First-principles data

- Al2ScCd (I4/mmm): PBEsol DOS within ~0.4 eV of EF 0.526 states/eV per atom
- CoNiCu2 (R3m, #160), neutral Ni-site vacancy, 36-atom cell, chemical potentials of the pure elements: MACE-MPA-0 (machine-learned potential) defect formation energy 1.62 eV
- Nb3In (P4/mmm, #123), Hg substituting for In, 1/8 substitution: optB88-vdW (remark: doubtful: it includes the strain energy of another functional's geometry) substitution energy 0.34 eV
- KAg2VO4 (I-42m), (100) surface, 14.5 Å film: PBEsol E_vac − E_CBM 4.20 eV
- Fe4PdPtB4 (P4/m): LDA DOS within ~0.4 eV of EF 0.804 states/eV per atom, spin polarization P close to the Fermi level -29.48 %, max. atomic spin moment ms 1.870 Bohr magnetons
- thortveitite-type In2Si2O7, Ta substituting for In, 1/6 substitution: AK13 calculated largest gap near EF 2.967 eV, calculated electronic gap between occupied and empty levels 1.160 eV
- cubic Rb3Bi(110) surface, t_film = 9.5 Å: HISS+SOC workfunction 2.60 eV
- Hg4Pd5 (I4/mmm, #139): MACE-MPA-0 (machine-learned potential) bulk modulus 95 GPa
- Ga2Al5N7(001) surface (C2/m, #12), t_film = 12.8 Å: LDA (remark: doubtful: it includes the strain energy of another functional's geometry) surface energy σ 1.77 J m-2
- Ti4Mo3(010) surface (Cm, #8), t_film = 7.9 Å: r²SCAN workfunction 3.49 eV
- Y2PdIn8 (P4/mmm, #123), Ga substituting for In (site 1 of 3), 1/24 substitution: r²SCAN DOS within ~0.4 eV of EF 0.336 states/eV per atom
- TeSO4 (Ima2, #46): HSE06 calculated direct gap Eg,dir 4.720 eV
- Ca2AgGa5 (Cmcm, #63): r²SCAN DOS within ~0.4 eV of EF 0.294 states/eV per atom, shear modulus (VRH average) 34.35 GPa, VRH Young's modulus 86.26 GPa, isotropic Poisson ratio (VRH) 0.256, aggregate compressional wave velocity VP 4.392 km s⁻¹, transverse elastic wave velocity in the polycrystal 2.516 km s⁻¹
- In2Ga2S3Se, 2D slab: WC (remark: doubtful) ionization potential (IP) 6.17 eV
- ZnBi2F12, neutral Bi-site vacancy in a sheet, supercell size: 30 atoms: PBEsol (remark: doubtful) E_vac − E_CBM 9.58 eV
- Na3NbSe4 (I-43m, #217), neutral Nb-on-Na antisite defect, 32-atom cell, chemical potentials of the pure elements: r2SCAN+D3(BJ) (remark: doubtful: it includes the strain energy of another functional's geometry) defect formation energy 3.17 eV
- FePdSb4(001) surface (P21/c, #14), t_film = 9.6 Å: optB88-vdW workfunction 4.36 eV
- CaBiS2Br(110) surface (C2/m, #12), t_film = 7.7 Å: PBEsol E_vac − E_CBM 3.92 eV
- CsC2N5(001) surface (C2/c, #15), t_film = 15.0 Å: r²SCAN surface energy σ 0.08 J m-2
- InGaF6 (R-3), (11-20) surface, 7.8 Å film: r²SCAN E_vac − E_CBM 5.81 eV
- CdP2 (Pna21): M05 calculated largest gap near EF 2.789 eV, calculated electronic gap between occupied and empty levels 2.789 eV [measured: CdP2 (P43212): band gap = 2.06 eV (single crystal, 300 K)]
- MgZn3S4 (P3m1), Br substituting for S (site 7 of 8), 1 in 24: r²SCAN (remark: doubtful) net spin magnetic moment per cell 0.340 Bohr magnetons, max. atomic spin moment ms 0.011 Bohr magnetons
- Cr3Fe3GeAs2(10-10) surface (P-62m, #189), t_film = 15.3 Å: HSE06 DOS within ~0.2 eV of EF 0.192 states/eV per atom, spin polarization P close to the Fermi level 12.41 %, max. atomic spin moment ms 3.494 Bohr magnetons
- RuNi4Al5 (P4/m), (101) surface, 10.7 Å film: r²SCAN DOS within ~0.2 eV of EF 0.502 states/eV per atom